Computed values

Within HSE06, Pb3HfTi2O9 in Pm is found to have a theoretical direct band gap of 3.482 eV.
Within GW (G0W0@HSE06), Ba2AgLiTe2F2 in P-4m2 (+2.25% shear strain between [001] and [100]) is found to have a theoretical direct band gap of 3.513 eV and a median optical excitation energy of 6.425 eV.
Within HSE06, BaCu2O2 in I41/amd (+2% uniaxial strain along [100]) is found to have a theoretical direct band gap of 2.591 eV.
C20H17N3O3 in P1 was studied in optB86b-vdW, where its theoretical direct band gap equals 2.779 eV.
Within HSE06+D3, Hf2TeSH2Br2 in Pm is found to have a theoretical direct band gap of 2.422 eV and a median optical excitation energy of 6.244 eV.
Within rVV10, CaZnSiGeN4 in I-4 (+2% biaxial strain in the (001) plane) is found to have a theoretical direct band gap of 2.338 eV.
Within N12-SX, ZrSn2S6 in P-3m1 is found to have a theoretical direct band gap of 2.453 eV.
Pb2MgZnSe4 in Pm (on the lattice of Pb2CdZnSe4) was studied in HSE06, where its theoretical direct band gap equals 2.543 eV and its reciprocal of the direction-averaged inverse hole effective mass equals 0.670 m0.
GeSb6S10 in R-3m ((0001) plane strained biaxially by -1.5%) was studied in rev-vdW-DF2, where its theoretical direct band gap equals 0.367 eV.
ThTlLiSe3 in Cmcm was studied in HSE06, where its theoretical direct band gap equals 2.942 eV and its median optical excitation energy equals 5.274 eV.
Pb3MoO6 in C2/m ((001) plane strained biaxially by -2%) was studied in WC, where its theoretical direct band gap equals 1.028 eV.
Within M08-HX, Pb4Hg2SeTe5 in Cm is found to have a theoretical direct band gap of 3.428 eV.
HfMo2S8 in P-3m1 was studied in HSE06+D3, where its theoretical direct band gap equals 1.291 eV and its reciprocal of the direction-averaged inverse hole effective mass equals 0.775 m0.
Within HSE12s, V2Mn3CoSi2 in R3m (remark: doubtful) is found to have a theoretical direct band gap of 1.439 eV.
La2ScAlO6 in C2/m was studied in r2SCAN, where its theoretical direct band gap equals 4.559 eV.
C2H6IAs in Pbca was studied in DD-PBE0+SOC, where its theoretical direct band gap equals 5.016 eV.
Within HSE06, AgZnSeH in R-3m is found to have a theoretical direct band gap of 2.575 eV.
Within HSE06, Ba2AsTaO6 in Fm-3m is found to have a theoretical direct band gap of 3.345 eV and a median optical excitation energy of 7.604 eV.
Within OFR2, Mo3S4Se2 in Cm ((001) plane strained biaxially by +1.5%) is found to have a theoretical direct band gap of 1.367 eV.
Within r²SCAN+D3(BJ), S in C2/c (+3% shear strain between [010] and [001]) is found to have a theoretical direct band gap of 1.907 eV.
C4H6N2S2Sn in Pmmn (under 3 GPa) was studied in revM11, where its theoretical direct band gap equals 10.24 eV.
CrRuP in Pnma was studied in r²SCANh, where its theoretical direct band gap equals 0.627 eV, its maximum local spin moment equals 3.481 μB and its median optical excitation energy equals 2.513 eV.
Sn3SiS4Se4 in P2/m (+1.5% biaxial strain in the (100) plane, other dimensions held) was studied in vdW-DF-cx, where its theoretical direct band gap equals 0.977 eV.
LiAuCl2 in R-3m was studied in GW (G0W0@r²SCAN), where its theoretical direct band gap equals 5.853 eV.
Within PBEsol, B20 FeSi (under 8 GPa) (remark: doubtful: the gap is so narrow that the bands may be crossed or inverted) is found to have a theoretical direct band gap of 0.150 eV. Experiment gives FeSi (cubic FeSi (B20), P213) at ambient pressure a smallest direct gap of 0.07 eV (single crystal, 7 K, spectroscopic ellipsometry).
Ge2SnSiO8 in Pmmm ([001] axis strained uniaxially by +2%) was studied in HSE12, where its theoretical direct band gap equals 3.953 eV.
B2 SrO (under 20 GPa) was studied in PBEsol+D3, where its theoretical direct band gap equals 2.433 eV. Experiment gives SrO (Fm-3m) a smallest direct gap of 5.79 eV (at X, at an unstated temperature, by optical measurements, on a single crystal).
Within GLLB-SC, SeO2 in Pmc21 is found to have a theoretical direct band gap of 6.318 eV.
Al4N3P in Cm was studied in r2SCAN, where its theoretical direct band gap equals 0.895 eV.
Within evGW0@r²SCAN, N in R-3c (+1.2% shear, axes [1-100] and [11-20]) is found to have a theoretical direct band gap of 14.28 eV. When N2 (Pa-3) is measured, the optical gap is 8.5 eV (film, 6 K, VUV absorption).
Ga2Al5P4As3 in R3m (on the lattice of In2Al5P4As3) was studied in HSE06, where its theoretical direct band gap equals 2.090 eV.
Within r2SCAN, Rb2O8IBr in I-4m2 (in the Cs2O8IBr lattice) is found to have a theoretical direct band gap of 3.206 eV.